La2YLuO6 (Pm) (+1.6% biaxial strain in the (100) plane) was studied in PBE, where its lattice constant a equals 5.860 Å, its b equals 3.844 Å, its cell length c equals 6.758 Å, its crystal density equals 6.957 g cm⁻³, its average nearest-neighbour interatomic distance equals 2.287 Å and its shortest Lu nearest-neighbour distance equals 2.218 Å.
Within PBE, orthorhombic tungsten vanadium oxide (WV3O8) (Cmmm, orthorhombic) is found to have a magnetic moment of 0.41 μ_B/atom.
Within PBEsol, Ga5AlP3As3 (Pmm2) is found to have a maximum first-shell Ga–neighbour separation r_max of 2.436 Å.
Within PBE, orthorhombic CuMgSSe (Pmm2, orthorhombic) is found to have a crystal density of 3.736 g cm⁻³, an average nearest-neighbour interatomic distance of 2.364 Å, a lattice constant a of 3.863 Å, a b of 3.927 Å, a cell length c of 5.827 Å and an average of the 4 shortest interatomic distances from the Cu site of 2.361 Å.
Sc2InGaO6 (R3) (-2% uniaxial strain along [0001]) was studied in PBE, where its calculated min. direct gap equals 3.358 eV.
Within PBE, monoclinic Sn2GeSi7 (Cm, monoclinic) (-1% biaxial strain in the (010) plane) is found to have an average volume per atom of 23.0 Å^3/atom.
Within PBE, monoclinic zirconium titanium nitride (ZrTi5N6) (C2/m, monoclinic) (+0.5% uniaxial strain along [100]) is found to have a density of states within about 0.4 eV of the Fermi energy of 0.413 states/eV per atom, a strain energy of 0.312 meV atom⁻¹ and a uniaxial normal stress (compression negative) of 1.971 GPa.
Within SevenNet-l3i5 (machine-learned potential), tetragonal magnesium lutetium tantalum oxide (Mg2LuTaO6) (P4/mmm, tetragonal) is found to have a softest optical mode frequency at q = 0 (negative if unstable) of -292.0 cm-1.
La2CrO6 (I-42m) was studied in WC, where its average volume per atom equals 15.6 Å^3/atom. In the lab, La2CrO6 (C2/c) shows a volume of 14.26 Å³/atom (diffraction).
Zn4Se3Te (P3m1) was studied in r2SCAN+D3(BJ)-ATM, where its conduction-band effective mass equals 0.13 mₑ.
monoclinic ScLuSi2O7 (C2, monoclinic) was studied in MACE-MPA-0 (machine-learned potential), where its softest optical mode frequency at q = 0 (negative if unstable) equals 117.4 cm-1.
orthorhombic intermetallic Ag3Cu3Bi2 (Pmm2, orthorhombic) (-1.5% biaxial strain in the (001) plane) was studied in vdW-DF-cx, where its density of states within about 0.2 eV of the Fermi energy equals 0.384 states/eV per atom, its strain energy equals 1.035 meV atom⁻¹ and its average of the two in-plane principal stresses (tension taken as positive) equals -0.681 GPa.
A two-dimensional crystal of InSbTe3 was studied in PBEsol (remark: doubtful), where its electron affinity (EA) equals 4.58 eV.
Within PBEsol, Mg2ZnCdO4 (P-4m2) (-2% uniaxial strain along [110]) is found to have a conduction-band effective mass of 0.24 mₑ.
A two-dimensional crystal of tungsten molybdenum sulfide (WMoS4) (+2% uniaxial strain in its plane, at right angles to a shortest lattice vector) was studied in MACE-MPA-0 (machine-learned potential), where its strain energy equals 5.068 meV atom⁻¹ and its σ2D (uniaxial, tensile positive) equals 2.711 N/m.
Within PBE, orthorhombic intermetallic TiAlNb5Ru7 (Amm2, orthorhombic) (+1% uniaxial strain along [010]) is found to have an average volume per atom of 15.5 Å^3/atom.
Within PBE+rVV10L, monoclinic vanadium platinum sulfide (VPtS4) (P2/m, monoclinic) is found to have a density of states within about 0.2 eV of the Fermi energy of 0.434 states/eV per atom, a spin polarization around the Fermi energy of 74.26 % and a highest spin moment of any atom of 1.141 Bohr magnetons.
Within LDA, orthorhombic Ga2ZnS2Se2 (Cmm2, orthorhombic) (remark: doubtful) is found to have an average volume per atom of 21.1 Å^3/atom.
trigonal hafnium niobium molybdenum nitride (Hf2NbMoN4) (P3m1, trigonal) (-0.8% biaxial strain in the (0001) plane) was studied in PET-OMat-S (machine-learned potential), where its strain energy equals 1.780 meV atom⁻¹ and its average of the two in-plane principal stresses (tension taken as positive) equals -3.133 GPa.
Within PET-OMat-S (machine-learned potential), NiTa2O6 (P-1) (+1% biaxial strain in the (001) plane) is found to have a strain energy of 1.136 meV atom⁻¹ and an average of the two in-plane principal stresses (tension taken as positive) of 1.390 GPa.
orthorhombic tin hafnium oxide (SnHfO4) (Cmmm, orthorhombic) was studied in PW91, where its calculated VBM–CBM gap equals 2.10 eV.
rhombohedral tantalum niobium molybdenum phosphide (TaNbMoP3) (R3, rhombohedral) was studied in PBE, where its density of states within about 0.2 eV of the Fermi energy equals 0.419 states/eV per atom, its direction-averaged Drude plasma frequency equals 3.745 eV, its intraband plasma energy for polarisation parallel to the basal plane equals 3.502 eV, its Drude plasma energy ħω_p along the c axis equals 4.187 eV, its ⟨ρλ⟩ (orientational average) equals 15.63 10⁻¹⁶ Ω m² and its basal-plane resistivity scaling figure of merit (ρ0λ) equals 16.84 10⁻¹⁶ Ω m².
A sheet of In2STe2 was studied in PBE+D3(BJ), where its density of states within about 0.2 eV of the Fermi energy equals 0.306 states/eV per atom.
Within GLLB-SC, HgZnS2 (P3m1) (at 2 GPa) is found to have a calculated VBM–CBM gap of 1.12 eV.
tetragonal barium tin lead oxide (Ba2SnPbO6) (P4/mmm, tetragonal) was studied in MACE-MPA-0 (machine-learned potential), where its GH equals 65.28 GPa, its modulus of elasticity (Hill average) equals 164.3 GPa, its C11 equals 214.6 GPa, its C12 equals 66.41 GPa, its C13 equals 61.44 GPa and its C33 equals 212.1 GPa.
CoNi2Ge6 (I4/mmm) (on the lattice of CoNi2Si6) was studied in MS2, where its density of states within about 0.2 eV of the Fermi energy equals 0.188 states/eV per atom.
Within SevenNet-l3i5 (machine-learned potential), orthorhombic lutetium scandium aluminum oxide (LuScAl2O6) (Imm2, orthorhombic) is found to have a softest optical mode frequency at q = 0 (negative if unstable) of 11.76 cm-1.
orthorhombic Cd8SSeTe6 (Pmm2, orthorhombic) was studied in PBE, where its ΔHf equals -0.49 eV atom⁻¹.
Within PBE+D3(BJ), orthorhombic cadmium zinc sulfide (CdZnS2) (Pmc2_1, orthorhombic) is found to have a calculated min. direct gap of 1.408 eV.
cubic molybdenum cobalt silicide (MoCoSi) (F-43m, cubic) (-3% biaxial strain in the (001) plane) was studied in r2SCAN, where its calculated VBM–CBM gap equals 0.00 eV.
B13Ge2 (R-3m) was studied in r2SCAN+SOC, where its density of states within about 0.4 eV of the Fermi energy equals 0.134 states/eV per atom.
Ni2AsBr (P-4m2) (+2.4% uniaxial strain along [100]) was studied in PBEsol, where its average volume per atom equals 18.1 Å^3/atom.